Calculated properties

Mo2TaW(010) in Cmm2, #35, 9.1 Å film | MACE-MPA-0 (machine-learned potential) | surface formation energy: 2.87 J m-2
CdHg2Te3 in C2, Mg substituting for Hg, 1 in 8 | HSE06@PBE | calculated maximum bandgap in the neighbourhood of the Fermi energy: 1.169 eV | calculated energy gap between occupied and unoccupied states: 1.169 eV
PbSeO3 in P21/m, sheet, 1 layer | DFT-LDA | calculated smallest valence-to-conduction band gap at the same k-point: 3.502 eV [experimental value: bulk PbSeO3 (P21/m): band gap 3.17 eV]
Sn2GeC in P-4m2 | r2SCAN meta-GGA (remark: doubtful: it includes the strain energy of another functional's geometry) | energy relative to the composition-weighted average of SnC and SnGe in their F-43m forms: 256.7 meV per atom
Mo4Te3SSe4, sheet | DFT-LDA (remark: doubtful) | ionisation energy: 5.25 eV
Ti, (0001)-oriented film, about 12 Å thick | WC | work function φ: 4.54 eV
ordered In0.25Al0.75(0001) in P63/mmc, #194, 12.8 Å film | DFT (PBE) | surface formation energy: 0.50 J m-2
ordered Ga0.5Al0.5Sb0.5As0.5 in R3m, #160, neutral Al-on-Ga antisite (AlGa), 28-atom cell, from the pure elements | DFT (PBEsol) | formation energy E_f: -0.03 eV
ordered Ga0.25Al0.75N in P3m1, #156 | PBE+D3 | calculated smallest valence-to-conduction band gap at the same k-point: 3.272 eV [experimental value: Ga0.25Al0.75N (alloy, wurtzite, P63mc): band gap 5.25 eV (film, 300 K, deep-UV photoluminescence)]
B6Ca in Pm-3m, #221 | r2SCAN meta-GGA | volume: 10.1 Å^3/atom [experimental value: volume 10.17 Å³/atom (diffraction)]
CoNiSi4 in R-3m, (11-20) surface, 7.5 Å film | DFT (PBE) (remark: doubtful: it includes the strain energy of another functional's geometry) | surface formation energy: 1.43 J m-2
Hf2N8Sn3Zr in P1, #1, neutral Sn-site vacancy (VSn) (site 3 of 3), 28-atom cell | DFT-LDA (remark: doubtful: the moment doesn't fit the electron count, so bands are partly filled on this k-mesh) | M_tot per cell: 2.723 μB | maximum spin magnetic moment on a single atom: 0.438 μB